Simulation summary

[PBE] Mn2NCl [R-3m] (remark: not the ground state): net magnetic moment μ = 1.41 Bohr magnetons per atom
[PBEsol] ZrTiO4 [P21/m]: CBM effective mass = 1.25 m_0
[mBJ] SrFe₂HfO₆ [R3], biaxially strained by +1% in the (0001) plane: calculated band-gap energy = 2.51 eV
[WC] Cd₂Mn₃O₈ [C2/m], in the unit cell of Zn₂Mn₃O₈: calculated band-gap energy = 0.77 eV
[PET-OMat-S (machine-learned potential)] tetragonal WO₃ [P4/ncc], at a pressure of 4 GPa: wavenumber of the lowest-lying optical phonon at the Brillouin zone centre (negative if imaginary) = -37.91 cm^-1
[PET-OMat-S (machine-learned potential)] ilmenite-type ZnSiO₃ [R3̄]: bulk modulus B_0 = 181 GPa [experiment: bulk modulus 216 GPa (powder, static compression to 12 GPa)]
[PBEsol] PtPdSi₂ [P2₁/m], biaxially strained by -3% in the (001) plane: distance from silicon to the furthest atom in its first coordination sphere = 2.725 angstrom, out-of-plane strain normal to (001) = 3.149 %
[PET-OMAD-S (machine-learned potential)] C2Ge3Si3 [Cm]: E_f = 0.32 eV atom⁻¹
[PBE] Sn₃PO₄F₃ [R3] (remark: doubtful): m_h* (harmonic average over directions) = 3.654 m_0
[PBE] ordered Ga₀.₇₅Al₀.₂₅As [Amm2], uniaxial strain ∥ [001]: -3%: m_h* (harmonic average over directions) = 0.073 m_0, strain-induced change in total energy = 4.892 meV per atom, uniaxial stress (tension positive) = -2.092 GPa
[r²SCAN] HfVCSi [R3m]: volumetric mass density = 8.214 g cm⁻³, average nearest-neighbor distance = 2.251 angstrom, lattice constant a = 3.130 angstrom, unit cell dimension c = 19.27 angstrom, average Hf-site bond length (3 nearest neighbors) = 2.232 angstrom
[PBE+D3(BJ)] Ca₂ZnCl₆ [C2/m]: E_f = -2.06 eV atom⁻¹
[SevenNet-l3i5 (machine-learned potential)] BiPd [Cmc21], -0.8% biaxial strain in the (100) plane: strain-induced change in total energy = 0.455 meV per atom, average in-plane stress (tensile positive) = -0.406 GPa
[GFN1-xTB (tight binding)] rock-salt VN [Fm3̄m]: bulk modulus B_0 = 159 GPa [experiment: VN (B1, Fm-3m): bulk modulus 268 GPa (film on MgO substrate)]
[HSE06@PBE] Ga2AlSb3 [Imm2], -3% uniaxial strain along [100] (remark: doubtful: the k-mesh, or the interpolation on it, may be too coarse): calculated band-gap energy = 1.01 eV
[PBEsol] NaFe₂S₄ [P2/m]: electronic density of states near the Fermi level (within about 0.2 eV) = 0.782 states/eV per atom, spin polarisation near the Fermi level = -97.31 %, maximum local spin moment = 1.437 μ_B